Simulation summary

Task: estimate the DFT-r2SCAN result for RbCu4Te3 (space group P4/mmm) (+4.5% biaxial strain in the (001) plane).
Answer: cell length a 4.380 angstrom, c 10.25 angstrom, ρ 6.099 g cm⁻³, average nearest-neighbor distance ⟨d<sub>NN</sub>⟩ 2.759 angstrom, distance from copper to the closest atom in its first coordination shell 2.601 angstrom and maximum first-shell Cu–neighbour separation r<sub>max</sub> 3.097 angstrom

Q: What does DFT-PBEsol give for CsBrF (space group I4/mmm) (+0.75% biaxial strain in the (001) plane)?
A: The cell length a is 4.311 angstrom, the c is 19.54 angstrom, the ρ is 4.241 g cm⁻³, the average nearest-neighbor distance ⟨d<sub>NN</sub>⟩ is 2.564 angstrom, the distance from fluorine to the closest atom in its first coordination shell is 2.412 angstrom and the maximum first-shell F–neighbour separation r<sub>max</sub> is 2.412 angstrom.

Q: What does r2SCAN+D3(BJ) give for orthorhombic PHF<sub>2</sub> (space group P2<sub>1</sub>2<sub>1</sub>2<sub>1</sub>) ((001) in-plane biaxial strain of -1.5%)?
A: The cell length a is 4.202 angstrom, the b is 6.007 angstrom, the c is 7.535 angstrom, the ρ is 2.444 g cm⁻³, the average nearest-neighbor distance ⟨d<sub>NN</sub>⟩ is 1.506 angstrom and the distance from fluorine to the closest atom in its first coordination shell is 1.599 angstrom.

Q: What does DFT-PBEsol give for Rb2MnTe2 (space group Ibam) (-0.75% biaxial strain in the (001) plane)?
A: The cell length a is 7.493 angstrom, the b is 14.42 angstrom, the c is 7.015 angstrom, the ρ is 4.215 g cm⁻³, the average nearest-neighbor distance ⟨d<sub>NN</sub>⟩ is 3.083 angstrom and the distance from tellurium to the closest atom in its first coordination shell is 2.717 angstrom.
In the lab, Rb2MnTe2 (Ibam) shows a = 7.667, b = 14.571, c = 6.996 Å (diffraction, on the paper's own axes).

Task: estimate the DFT-PBEsol result for tetragonal TaNb<sub>2</sub>P<sub>3</sub> (space group I4/mmm).
Answer: cell length a 3.549 angstrom, c 15.11 angstrom, ρ 8.025 g cm⁻³, average nearest-neighbor distance ⟨d<sub>NN</sub>⟩ 2.480 angstrom, distance from phosphorus to the closest atom in its first coordination shell 2.472 angstrom and maximum first-shell P–neighbour separation r<sub>max</sub> 2.600 angstrom

Q: What does DFT-PBE give for rhombohedral ordered AlP<sub>0.75</sub>Sb<sub>0.25</sub> (space group R3m) (uniaxial strain ε = -1% along [0001])?
A: The cell length a is 4.021 angstrom, the c is 39.12 angstrom, the ρ is 2.933 g cm⁻³, the average nearest-neighbor distance ⟨d<sub>NN</sub>⟩ is 2.406 angstrom, the distance from aluminum to the closest atom in its first coordination shell is 2.368 angstrom and the maximum first-shell Al–neighbour separation r<sub>max</sub> is 2.656 angstrom.

Task: estimate the DFT-PBEsol result for η-AuSn<sub>4</sub> (space group Ccce) ((001) in-plane biaxial strain of -2.25%).
Answer: cell length a 6.401 angstrom, b 11.47 angstrom, c 6.582 angstrom, ρ 9.234 g cm⁻³, average nearest-neighbor distance ⟨d<sub>NN</sub>⟩ 2.845 angstrom and distance from tin to the closest atom in its first coordination shell 2.845 angstrom
In the lab, AuSn4 (Ccce) shows a = 6.547, b = 11.757, c = 6.496 Å (X-ray diffraction, on the paper's own axes). In the lab, unstrained AuSn4 (η, PtSn4 type, Aea2) shows a density of 9.2 g/cm³.

Q: What does rVV10 give for monoclinic ordered W<sub>0.5</sub>Mo<sub>0.5</sub>O<sub>3</sub> (space group Pm) (uniaxial strain ε = +1.2% along [010])?
A: The cell length a is 3.863 angstrom, the b is 3.791 angstrom, the c is 7.234 angstrom, the ρ is 6.063 g cm⁻³, the average nearest-neighbor distance ⟨d<sub>NN</sub>⟩ is 1.795 angstrom and the distance from molybdenum to the closest atom in its first coordination shell is 1.685 angstrom.

Q: What does PBE+D3(BJ) give for hexagonal BiTaSe<sub>4</sub> (space group P-6m2) ((0001) in-plane biaxial strain of +1.5%)?
A: The cell length a is 3.609 angstrom, the c is 13.04 angstrom, the ρ is 7.965 g cm⁻³, the average nearest-neighbor distance ⟨d<sub>NN</sub>⟩ is 2.759 angstrom, the distance from selenium to the closest atom in its first coordination shell is 2.642 angstrom and the maximum first-shell Se–neighbour separation r<sub>max</sub> is 2.877 angstrom.

Q: What does DFT-PBEsol give for Bi2ScAlO6 (space group P4/mmm) (at 6 GPa)?
A: The cell length a is 3.880 angstrom, the c is 7.624 angstrom, the ρ is 8.476 g cm⁻³, the average nearest-neighbor distance ⟨d<sub>NN</sub>⟩ is 2.041 angstrom, the distance from aluminum to the closest atom in its first coordination shell is 1.786 angstrom and the maximum first-shell Al–neighbour separation r<sub>max</sub> is 1.940 angstrom.

Q: What does DFT-PBEsol give for Zn3Pt3Si2 (space group Pmmm) (at 4 GPa)?
A: The cell length a is 3.886 angstrom, the b is 3.965 angstrom, the c is 7.090 angstrom, the ρ is 12.73 g cm⁻³, the average nearest-neighbor distance ⟨d<sub>NN</sub>⟩ is 2.614 angstrom and the distance from silicon to the closest atom in its first coordination shell is 2.599 angstrom.

Q: What does DFT (LDA) give for cubic RbW<sub>2</sub>O<sub>6</sub> (space group Fd-3m)?
A: The cell length a is 10.24 angstrom, the ρ is 6.797 g cm⁻³ and the average nearest-neighbor distance ⟨d<sub>NN</sub>⟩ is 2.060 angstrom.

Task: estimate the PBE+D3(BJ) result for trigonal TiVCl<sub>6</sub> (space group P-31m) (uniaxial strain ε = -0.8% along [0001]).
Answer: cell length a 6.145 angstrom, c 5.705 angstrom, ρ 2.772 g cm⁻³, average nearest-neighbor distance ⟨d<sub>NN</sub>⟩ 2.376 angstrom, distance from titanium to the closest atom in its first coordination shell 2.374 angstrom and maximum first-shell Ti–neighbour separation r<sub>max</sub> 2.374 angstrom

Q: What does DFT (LDA) give for WC-type niobium nitride (space group P-6m2) (uniaxial strain ε = +0.5% along [0001])?
A: The cell length a is 2.917 angstrom, the c is 2.854 angstrom, the ρ is 8.444 g cm⁻³, the average nearest-neighbor distance ⟨d<sub>NN</sub>⟩ is 2.207 angstrom, the distance from niobium to the closest atom in its first coordination shell is 2.207 angstrom and the maximum first-shell Nb–neighbour separation r<sub>max</sub> is 2.207 angstrom.
In experiments on unstrained NbN (P-6m2), a = 2.94, c = 2.79 Å (diffraction). In experiments on unstrained NbN (δ, cubic, Fm-3m), the density is 8.3 g/cm³.

Q: What does DFT-PBE give for monoclinic HfWO<sub>4</sub> (space group P2<sub>1</sub>) ((001) in-plane biaxial strain of +1.5%)?
A: The cell length a is 5.154 angstrom, the b is 5.117 angstrom, the c is 5.248 angstrom, the ρ is 10.47 g cm⁻³, the average nearest-neighbor distance ⟨d<sub>NN</sub>⟩ is 2.073 angstrom and the distance from hafnium to the closest atom in its first coordination shell is 2.066 angstrom.

Q: What does DFT-PBE give for tetragonal Ba<sub>2</sub>SbVO<sub>6</sub> (space group P4/mmm)?
A: The cell length a is 4.082 angstrom, the c is 8.286 angstrom, the ρ is 6.536 g cm⁻³ and the average nearest-neighbor distance ⟨d<sub>NN</sub>⟩ is 2.193 angstrom.

Q: What does DFT-PBE give for rhombohedral BaAl<sub>2</sub>TiO<sub>6</sub> (space group R32) (external pressure of 4.5 GPa)?
A: The cell length a is 5.301 angstrom, the c is 13.34 angstrom, the ρ is 5.143 g cm⁻³, the average nearest-neighbor distance ⟨d<sub>NN</sub>⟩ is 1.931 angstrom and the ⟨d⟩ from the Ti site to its 3 NNs is 1.911 angstrom.

Task: estimate the DFT-r2SCAN result for CuS2 (space group Pa-3).
Answer: cell length a 5.784 angstrom, ρ 4.383 g cm⁻³, average nearest-neighbor distance ⟨d<sub>NN</sub>⟩ 2.159 angstrom, distance from copper to the closest atom in its first coordination shell 2.453 angstrom and maximum first-shell Cu–neighbour separation r<sub>max</sub> 2.453 angstrom
Measurements on CuS2 (Pa-3) find a = 5.79 Å (pyrite) and a density of 4.24 g/cm³ (pyrite type).

Q: What does DFT-PBE give for monoclinic Sn<sub>2</sub>Pb<sub>3</sub>Si<sub>3</sub> (space group Pm) (external pressure of 3 GPa)?
A: The cell length a is 7.407 angstrom, the b is 3.878 angstrom, the c is 8.278 angstrom, the ρ is 6.588 g cm⁻³, the average nearest-neighbor distance ⟨d<sub>NN</sub>⟩ is 2.547 angstrom and the distance from lead to the closest atom in its first coordination shell is 2.669 angstrom.

Q: What does DFT-PBEsol give for tetragonal KNa<sub>3</sub>In<sub>2</sub>Al<sub>2</sub> (space group P-4m2)?
A: The cell length a is 5.135 angstrom, the c is 7.287 angstrom, the ρ is 3.385 g cm⁻³, the average nearest-neighbor distance ⟨d<sub>NN</sub>⟩ is 3.127 angstrom, the distance from aluminum to the closest atom in its first coordination shell is 3.106 angstrom and the maximum first-shell Al–neighbour separation r<sub>max</sub> is 3.773 angstrom.

Q: What does DFT-PBE give for tetragonal IrCoNiSi<sub>6</sub> (space group I4mm) ((001) in-plane biaxial strain of +3%)?
A: The cell length a is 3.985 angstrom, the c is 16.16 angstrom, the ρ is 6.190 g cm⁻³, the average nearest-neighbor distance ⟨d<sub>NN</sub>⟩ is 2.381 angstrom, the distance from cobalt to the closest atom in its first coordination shell is 2.344 angstrom and the maximum first-shell Co–neighbour separation r<sub>max</sub> is 2.390 angstrom.

Q: What does DFT-PBEsol give for delta′-LiAl<sub>3</sub> (space group Pm-3m) (uniaxial strain ε = +0.75% along [111])?
A: The cell length a is 4.014 angstrom, the ρ is 2.256 g cm⁻³, the average nearest-neighbor distance ⟨d<sub>NN</sub>⟩ is 2.830 angstrom, the distance from lithium to the closest atom in its first coordination shell is 2.830 angstrom, the maximum first-shell Li–neighbour separation r<sub>max</sub> is 2.847 angstrom and the mean transverse normal strain is -0.192 %.
Experiment gives unstrained LiAl3 (δ' (L12), Pm-3m) a = 4.01 Å.

Task: estimate the DFT-PBE result for monoclinic Cd<sub>4</sub>HgZnS<sub>6</sub> (space group Cm) (external pressure of 4 GPa).
Answer: cell length a 17.75 angstrom, b 4.043 angstrom, c 8.123 angstrom, ρ 5.317 g cm⁻³, average nearest-neighbor distance ⟨d<sub>NN</sub>⟩ 2.449 angstrom and distance from mercury to the closest atom in its first coordination shell 2.521 angstrom

Q: What does PBE+D3(BJ) give for In3GaTe2Se2 (space group P3m1) (-0.5% uniaxial strain along [1-100])?
A: The cell length a is 4.090 angstrom, the c is 16.91 angstrom, the ρ is 5.590 g cm⁻³, the average nearest-neighbor distance ⟨d<sub>NN</sub>⟩ is 2.674 angstrom, the distance from gallium to the closest atom in its first coordination shell is 2.605 angstrom and the maximum first-shell Ga–neighbour separation r<sub>max</sub> is 2.689 angstrom.

Task: estimate the DFT-PBEsol result for CaZnO2 (space group P-4m2) (-1.5% biaxial strain in the (001) plane).
Answer: cell length a 3.762 angstrom, c 3.711 angstrom, ρ 4.346 g cm⁻³, average nearest-neighbor distance ⟨d<sub>NN</sub>⟩ 2.053 angstrom, distance from oxygen to the closest atom in its first coordination shell 1.997 angstrom and maximum first-shell O–neighbour separation r<sub>max</sub> 2.224 angstrom

Task: estimate the DFT-r2SCAN result for rhombohedral AuGaNCl (space group R3m).
Answer: cell length a 3.212 angstrom, c 20.75 angstrom, ρ 8.494 g cm⁻³ and average nearest-neighbor distance ⟨d<sub>NN</sub>⟩ 2.371 angstrom

Q: What does DFT-r2SCAN give for GeC (space group P3m1)?
A: The cell length a is 3.226 angstrom, the c is 26.42 angstrom, the ρ is 5.903 g cm⁻³, the average nearest-neighbor distance ⟨d<sub>NN</sub>⟩ is 1.976 angstrom and the minimum pair distance r<sub>min</sub> around Ge sites is 1.976 angstrom.

Task: estimate the DFT-PBE result for monoclinic YIn<sub>2</sub>Al<sub>2</sub>N<sub>5</sub> (space group Cm) (uniaxial strain ε = -1% along [010]).
Answer: cell length a 11.41 angstrom, b 3.364 angstrom, c 8.433 angstrom, ρ 5.265 g cm⁻³, average nearest-neighbor distance ⟨d<sub>NN</sub>⟩ 1.997 angstrom and distance from aluminum to the closest atom in its first coordination shell 1.897 angstrom

Q: What does DFT-PBEsol give for K2CdHgCl6 (space group P4/mmm) (at 4.5 GPa)?
A: The cell length a is 5.021 angstrom, the c is 10.08 angstrom, the ρ is 3.946 g cm⁻³ and the average nearest-neighbor distance ⟨d<sub>NN</sub>⟩ is 2.705 angstrom.

Q: What does DFT-PBE give for orthorhombic W<sub>2</sub>MoO<sub>9</sub> (space group Cmmm) ((010) in-plane biaxial strain of +1%)?
A: The cell length a is 7.534 angstrom, the b is 12.85 angstrom, the c is 3.868 angstrom, the ρ is 5.389 g cm⁻³, the average nearest-neighbor distance ⟨d<sub>NN</sub>⟩ is 1.923 angstrom and the distance from tungsten to the closest atom in its first coordination shell is 1.918 angstrom.

Task: estimate the DFT-PBEsol result for monoclinic PtNi<sub>3</sub>Ge<sub>2</sub>Si<sub>2</sub> (space group Pm) (uniaxial strain ε = -1% along [010]).
Answer: cell length a 5.341 angstrom, b 3.408 angstrom, c 11.64 angstrom, ρ 8.977 g cm⁻³, average nearest-neighbor distance ⟨d<sub>NN</sub>⟩ 2.328 angstrom and distance from germanium to the closest atom in its first coordination shell 2.305 angstrom

Q: What does PBE+U give for orthorhombic CsMnGeO<sub>4</sub> (space group Pna2<sub>1</sub>)?
A: The cell length a is 9.364 angstrom, the b is 10.01 angstrom and the c is 5.298 angstrom.